Simulation summary

LiPt4Cd3 in I4/mmm, No. 139, on the lattice of Cd3Pt4In; r2SCAN (remark: without LO-TO splitting); highest zone-center phonon: 315 cm-1
ZnRu2W in Fm-3m, No. 225, at 10 GPa; vdW-DF3-opt1 (remark: without LO-TO splitting); highest zone-center phonon: 259 cm-1
La2YCd in P4/mmm; HSE06 (remark: without LO-TO splitting); highest zone-center phonon: 150 cm-1
IrSi2 in Pnnm, No. 58; MACE-MPA-0 (machine-learned potential) (remark: without LO-TO splitting); highest zone-center phonon: 378 cm-1
Cd2STe in P3m1, No. 156; GAM (remark: without LO-TO splitting); highest zone-center phonon: 262 cm-1
alpha-boron suboxide, at 4 GPa; PBEsol (remark: without LO-TO splitting); highest zone-center phonon: 1177 cm-1
GaAgSc in P-6m2, No. 187, +1.5% uniaxial strain along [1-100]; HSE06 (remark: without LO-TO splitting); highest zone-center phonon: 210 cm-1
Heusler AlRu2Ta in Fm-3m, No. 225; PBEsol (remark: without LO-TO splitting); highest zone-center phonon: 306 cm-1
magnetite (iron(II,III) oxide) in Fd-3m, No. 227; r2SCAN (remark: without LO-TO splitting); highest zone-center phonon: 619 cm-1 [observed: highest zone-centre phonon = 670 cm⁻¹ (cubic spinel (above Verwey transition), single crystal, 150 K, polarized Raman scattering)]
AlGa3PAs3 in Amm2, No. 38, +0.75% biaxial strain in the (001) plane; PBEsol+D3(BJ) (remark: without LO-TO splitting); highest zone-center phonon: 380 cm-1
RhY in P6_3/mmc, No. 194; optPBE-vdW (remark: without LO-TO splitting); highest zone-center phonon: 182 cm-1
Sn3Si3N8 in R-3m, No. 166; HSE06 (remark: without LO-TO splitting); highest zone-center phonon: 899 cm-1
AgPd2W in P4/mmm, No. 123, +1.5% biaxial strain in the (001) plane; HSE06 (remark: without LO-TO splitting); highest zone-center phonon: 210 cm-1
Y6Ge3Se2S in C2/m, -0.75% biaxial strain in the (001) plane; PBEsol (remark: without LO-TO splitting); highest zone-center phonon: 230 cm-1
Hg2SeTe in R3m, No. 160, on the lattice of Cd2SeTe; PBEsol (remark: without LO-TO splitting); highest zone-center phonon: 171 cm-1
HfPdCoSi2 in I-4m2; PBEsol (remark: without LO-TO splitting); highest zone-center phonon: 550 cm-1
Ti4TaCu3 in P4/mmm; r2SCAN (remark: without LO-TO splitting); highest zone-center phonon: 235 cm-1
CrPb4 in Im-3m; PBEsol (remark: not the ground state; without LO-TO splitting); highest zone-center phonon: 184 cm-1
PbZn3Te4 in P-43m; HSE06 (remark: without LO-TO splitting); highest zone-center phonon: 155 cm-1
AlCuNi2 in I4/mmm, No. 139, +1% biaxial strain in the (001) plane, other dimensions held; r2SCAN (remark: without LO-TO splitting); highest zone-center phonon: 324 cm-1
GaCu2Zr in Fm-3m, No. 225, -1.5% uniaxial strain along [111]; HSE06 (remark: without LO-TO splitting); highest zone-center phonon: 220 cm-1
HgPd7 in Fm-3m, No. 225; PBEsol (remark: without LO-TO splitting); highest zone-center phonon: 222 cm-1
RhCu2 in P-3m1; r2SCAN (remark: without LO-TO splitting); highest zone-center phonon: 248 cm-1
ScZnAgSe3 in Cm, No. 8, on the lattice of AgZnGaSe3; PBEsol (remark: without LO-TO splitting); highest zone-center phonon: 318 cm-1